crystal, space group, experimental value, method, result
Ta₇W, Im3̄m, -, PBEsol, "highest Γ-point phonon frequency of the simulation cell 178.2 1/cm; ΔH_mix from the Im3̄m end members W and Ta -20.34 meV atom⁻¹; isotropic Poisson ratio (VRH) 0.354; speed of sound (longitudinal, polycrystalline) 4.259 km s⁻¹; polycrystalline transverse sound velocity 2.026 km s⁻¹; Debye temperature from elastic constants 262.2 K"
SrCaO₂, P4/mmm, -, PBEsol, "highest Γ-point phonon frequency of the simulation cell 378.4 1/cm; energy of mixing ΔE_mix (reference states: SrO and CaO, both in space group Fm3̄m) 50.68 meV atom⁻¹"
Li₈TeO₃, Pm3̄m, -, PBE, highest Γ-point phonon frequency of the simulation cell 703.0 1/cm
LiI, Fm-3m, "Poisson's ratio = 0.262 (NaCl structure, polycrystal, 298 K, Voigt-Reuss-Hill average of single-crystal constants, from single-crystal elastic constants), longitudinal speed of sound = 2.844 km/s (NaCl structure, polycrystal, derived from elastic constants and density, VRH average), transverse speed of sound = 1.608 km/s (isotropic speed), Debye temperature = 177 K (NaCl structure, 298 K, from elastic constants, from room-temperature elastic constants)", LDA, "highest Γ-point phonon frequency of the simulation cell 185.8 1/cm; isotropic Poisson ratio (VRH) 0.230; speed of sound (longitudinal, polycrystalline) 3.278 km s⁻¹; polycrystalline transverse sound velocity 1.942 km s⁻¹; Debye temperature from elastic constants 220.6 K"
Na₇LiO₄, P4̄3m, -, PBEsol, highest Γ-point phonon frequency of the simulation cell 378.2 1/cm
cubic boron monoarsenide, F4̄3m, "Poisson's ratio = 0.22 (cubic), Debye temperature = 800 K (zincblende)", PBE, "highest Γ-point phonon frequency of the simulation cell 714.1 1/cm; isotropic Poisson ratio (VRH) 0.140; speed of sound (longitudinal, polycrystalline) 7.662 km s⁻¹; polycrystalline transverse sound velocity 4.958 km s⁻¹; Debye temperature from elastic constants 672.1 K"
Be₂SeS, P4̄m2, -, PBEsol, "highest Γ-point phonon frequency of the simulation cell 643.0 1/cm; energy of mixing ΔE_mix (reference states: BeSe and BeS, both in space group F4̄3m) 14.90 meV atom⁻¹"
antifluorite disodium selenide, -, -, PBEsol, highest Γ-point phonon frequency of the simulation cell 227.1 1/cm